ThPt2Cu [R-3m]
functional: r2SCAN
ρ_calc: 15.70 g/cm3
decomposition energy ΔE_d (compound minus competing phases): 151 meV/atom
atomization energy per atom: 6.14 eV per atom
Fermi-level density of states: 0.49 per eV per atom

Ga2Si4O11 [P-1]
functional: r²SCAN+rVV10
calculated direct band gap: 4.26 eV

Cs2AlF5 [P4/mmm]
functional: r2SCAN
ρ_calc: 3.86 g/cm3
decomposition energy ΔE_d (compound minus competing phases): -5 meV/atom
atomization energy per atom: 4.68 eV per atom

SrPbF₆ [R3̄, rhombohedral]
functional: r²SCAN+rVV10
heat of formation: -2.97 eV per atom

Ra₂BaWO₆ [C2/m, monoclinic]
functional: r2SCAN
decomposition energy ΔE_d (compound minus competing phases): -14 meV/atom

Be(BF4)F [P-62c]
functional: r2SCAN
mean atomic volume: 17.9 Å^3/atom

CsTlBr4 [I41/a]
functional: r²SCAN+rVV10
calculated direct band gap: 2.32 eV

MnScO₃ [Cc, monoclinic]
functional: r2SCAN
ρ_calc: 4.53 g/cm3
atomization energy per atom: 6.07 eV per atom
measured: MnScO3 (P63cm): density 4350 kg/m³, or 4.35 g/cm³

GeI [P3̄m1, trigonal]
functional: r²SCAN+rVV10
ρ_calc: 4.93 g/cm3
decomposition energy ΔE_d (compound minus competing phases): 69 meV/atom
atomization energy per atom: 2.92 eV per atom
Fermi-level density of states: 0.04 per eV per atom

Co₁₂Pt₃In [Im3̄m, cubic]
functional: r2SCAN
magnetic moment: 1.47 μB/atom

MgHfN₂ [R3̄m, rhombohedral]
functional: HSE06
heat of formation: -1.52 eV per atom

CuTaS₂ [P6₃mc, hexagonal]
functional: r2SCAN
magnetic moment: 0.00 μB/atom

MgMn₄Te₅ [C222₁, orthorhombic]
functional: r²SCAN+rVV10
spin polarisation of the current along its most favourable direction: 0.0 %
maximal altermagnetic spin-splitting energy: 0.00 eV
mean altermagnetic band splitting: 0.000 eV
energy by which the lowest altermagnetic ordering is favored over its best non-AM competitor: -10.5 meV per magnetic atom

Gd₃W₂B₁₀ [P2/m, monoclinic]
functional: r2SCAN
ρ_calc: 9.39 g/cm3
atomization energy per atom: 6.51 eV per atom
Fermi-level density of states: 0.20 per eV per atom

CsFe₂O₄ [P6₃22, hexagonal]
functional: r2SCAN
ρ_calc: 4.03 g/cm3
decomposition energy ΔE_d (compound minus competing phases): 41 meV/atom
atomization energy per atom: 4.67 eV per atom

Cr₂SiO₄ [Fddd, orthorhombic]
functional: PBE+U
mean atomic volume: 11.6 Å^3/atom
measured: volume 10.89 Å³/atom (diffraction)